DFT results

| Crystal | Symmetry | Theory | Calculated band gap [eV] | measured |
|---|---|---|---|---|
| omeiite (OsAs2) | Pnnm | PBE0@PBE | 1.78 | optical gap 0.9 eV (at 300 K, by optical reflection, on a polycrystal) |